Calculated properties

formula, space group, case, functional, remark, highest Γ-point phonon frequency [cm^-1], expt.
rhombohedral LaCuO3, -, "+2.4% strain along the [11-20] axis, no transverse cell relaxation", PBEsol, without LO-TO splitting, 561, -
Hf2Se, No. 194, -, HSE06, without LO-TO splitting, 218, -
CdHg4SeTe4, R3m, +1.5% biaxial strain in the (11-20) plane, r2SCAN, without LO-TO splitting, 172, -
PdAu5, Cmmm, -, PBEsol, without LO-TO splitting, 168, -
MgZr2Rh, No. 99, uniaxial [110] strain of +1%, HSE06, without LO-TO splitting, 285, -
CuNiP, No. 216, -, PBEsol, without LO-TO splitting, 338, -
TiO2, Pna21, +2% uniaxial strain along [010], r2SCAN, without LO-TO splitting, 1008, "unstrained TiO2 (rutile, P42/mnm): highest zone-centre phonon = 24.78 THz, or 826.6 cm⁻¹ (B2g mode, Raman scattering)"
In4Co, No. 139, -, HSE06, without LO-TO splitting, 179, -
CdNiC2O6, No. 148, -, SevenNet-0 (machine-learned potential), without LO-TO splitting, 1346, -
HfZr2C3, No. 156, "biaxial ε∥ = +1.6%, (0001) plane", PBEsol, without LO-TO splitting, 648, -
BaSc2ZnSe5, No. 140, -, PBEsol, without LO-TO splitting, 280, -
LuCuO2, P63/mmc, -1.5% biaxial strain in the (10-10) plane, PBEsol, without LO-TO splitting, 768, -
YGaN2, No. 160, with the lattice vectors of ScGaN2, PBEsol, without LO-TO splitting, 803, -
Rb2AuCl, No. 63, uniaxial [010] strain of +2.4%, PET-OMAD-S (machine-learned potential), without LO-TO splitting, 130, -
CaPd2AsP3, No. 44, "biaxial ε∥ = +2.4%, (001) plane", BEEF-vdW, without LO-TO splitting, 455, -
ordered Ga0.75Al0.25N, No. 8, -, PBEsol, without LO-TO splitting, 850, -
NaYW2O8, No. 82, with the lattice vectors of NaBiW2O8, PET-OMAD-S (machine-learned potential), without LO-TO splitting, 889, -
HfPdGe, No. 187, -, PBEsol, without LO-TO splitting, 245, -
MgZrTeO6, No. 149, "biaxial ε∥ = +2%, (11-20) plane", PET-MAD-S 1.6+D3(BJ) (machine-learned potential), without LO-TO splitting, 672, -
Cs2Li3At5, C2/m, +2.4% biaxial strain in the (100) plane, PET-MAD-S 1.6 (machine-learned potential), doubtful: it relaxed to a cell whose proportions differ from the given one's by over 8%; without LO-TO splitting, 276, -
gamma-TaNO, -, -, r2SCAN+D3(BJ), without LO-TO splitting, 974, "TaNO (P21/c): highest zone-centre phonon = 835 cm⁻¹ (powder, Raman at ambient conditions)"
Hg3SSe2, Cmc21, -, r2SCAN, without LO-TO splitting, 257, -
Ta3W2, No. 166, -, PET-OMAD-S (machine-learned potential), without LO-TO splitting, 180, -
ordered Hg0.2Zn0.8Te, No. 119, at 2 GPa, SevenNet-0 (machine-learned potential), without LO-TO splitting, 179, -